Within DFT-LDA, Fe2CrCSn (P4/mmm) (+1.5% uniaxial strain along [001]) is found to have an electronic DOS in a window of about ±0.2 eV centered on the Fermi energy of 0.809 states/eV per atom, a spin polarisation in the vicinity of the Fermi level of -45.85 % and a maximum local spin moment of 1.934 Bohr magnetons.
Within MACE-MPA-0 (machine-learned potential), Ta₆VCr₂Co₃ (Immm) is found to have a formation energy from the elements of -0.07 eV per atom.
Within BLYP, hexagonal zirconium monoxide (remark: without LO-TO splitting) is found to have a highest Γ-point phonon frequency of 482 cm^-1.
Within vdW-DF-C09, half-Heusler TiIrAs (F-43m) is found to have a calculated minimum vertical band gap of 0.988 eV.
YHOSe (P2₁/m) ((001)-plane biaxial strain: -4.5%, cell clamped out of plane) was studied in OFR2, where its E_strain equals 41.96 meV atom⁻¹ and its ⟨σ_∥⟩ (tension positive) equals -9.842 GPa.
Within HISS, TiGeO₄ (I4̄m2) (-1.2% (110) biaxial strain) is found to have a mean atomic volume of 10.6 Å^3/atom.
In₂SSe₂ (Cm) was studied in DFT-LDA, where its calculated E_gap equals 0.56 eV.
Within HSE06 hybrid DFT, MgCd₄Se₅ (R3m) (+1.2% (0001) biaxial strain) is found to have a mean atomic volume of 28.9 Å^3/atom.
FrCsPb2F6 (Fm-3m) was studied in DFT (PBEsol), where its mean atomic volume equals 22.4 Å^3/atom.
Zr2Pt2GeSn (R3m) was studied in r2SCAN meta-GGA, where its hole effective mass (harmonic mean over directions) equals 0.405 m_0.
Within PBEsol+D3(BJ)-ATM, mercury(I) iodide (HgI) (I4/mmm) (remark: without LO-TO splitting) is found to have a highest Γ-point phonon frequency of 204 cm^-1. Experiment gives it a highest zone-centre phonon of 194 cm⁻¹ (Raman and infrared spectroscopy).
Within DFT (PBEsol), CdZn3Te4 (R3m) (+3% uniaxial strain along [11-20]) (remark: without LO-TO splitting) is found to have a highest Γ-point phonon frequency of 191 cm^-1.